Al6P5As (P-4m2) by SevenNet-0 (machine-learned potential) => arithmetic mean of the Voigt and Reuss shear moduli 32.38 GPa, VRH-averaged elastic modulus E 86.14 GPa, elastic constant C<sub>11</sub> 132.8 GPa, elastic constant C<sub>12</sub> 50.77 GPa, elastic constant C<sub>13</sub> 69.56 GPa, elastic constant C<sub>33</sub> 115.5 GPa
tetrataenite (FeNi), +2% biaxial strain in (001), no Poisson relaxation by PET-OMat-S (machine-learned potential) => lowest zone-center optical phonon frequency (negative if imaginary) 192.5 1/cm
orthorhombic In<sub>6</sub>AlAs<sub>4</sub>Sb<sub>3</sub> (Imm2), +1% biaxial strain in (001), no Poisson relaxation by PBE+D3(BJ) => strain energy 2.045 meV/atom, average in-plane stress (σ<sub>xx</sub> + σ<sub>yy</sub>)/2 (tensile > 0) 1.052 GPa
trigonal Ni<sub>2</sub>Al (P-3m1) by DFT-PBEsol => heat of formation -0.5 eV atom⁻¹
hexagonal TaNbC<sub>2</sub> (P-6m2) by RPBE => heat of formation -0.5 eV atom⁻¹
trigonal LaLuO<sub>3</sub> (P3m1) by DFT-PBEsol => calculated lowest direct bandgap 4.432 eV; vs expt.: LaLuO3 (Pnma): optical gap 5.6 eV (at an unstated temperature, on a single crystal)
CsRbO (F-43m), -0.5% biaxial strain in the (001) plane by DFT-PBE => cell volume per atom 29 Å³/atom
rhombohedral Cs<sub>2</sub>HF (R-3m), -1.2% uniaxial strain parallel to [0001] by DFT-PBE => lowest zone-center optical phonon frequency (negative if imaginary) 38.60 1/cm
corundum-type In2O3 (R-3c) by DFT-PBEsol (remark: without LO-TO splitting) => highest Γ-point phonon frequency 589 1/cm; vs expt.: highest zone-centre phonon 590 cm⁻¹ (the highest Raman-active mode, of Eg symmetry, at room temperature, by Raman scattering, on a powder)
trigonal ZrTa<sub>2</sub>B<sub>3</sub> (P-3m1), in the ZrTa<sub>2</sub>C<sub>3</sub> lattice by DFT-PBE => average DOS within approximately ±0.2 eV of the Fermi level 0.239 states/eV per atom
matlockite (PbFCl) (P4/nmm), -1.5% (001) biaxial strain by DFT-PBE => calculated lowest direct bandgap 3.513 eV; vs expt.: unstrained PbFCl (P4/nmm): optical gap 4.59 eV (single crystal, transmission edge)
O-form P<sub>2</sub>O<sub>5</sub> by DFT-PBEsol => effective mass of electrons 0.55 m_0
GeNiSi (F-43m) by DFT (LDA) => calculated band-gap energy 0.0 eV
Au2CuSn3 (Cm), -3% biaxial strain in the (010) plane by PET-OMat-S (machine-learned potential) => strain energy 13.91 meV/atom, average in-plane stress (σ<sub>xx</sub> + σ<sub>yy</sub>)/2 (tensile > 0) -3.306 GPa
rhombohedral Sb2SSeTe (R3m) by PBE+D3(BJ) => cell volume per atom 27 Å³/atom
InGaAl4P6 (C222), +1.5% uniaxial strain along [010], other dimensions held by SevenNet-l3i5 (machine-learned potential) => strain energy 1.642 meV/atom, longitudinal stress in uniaxial tension (+) or compression (−) 1.607 GPa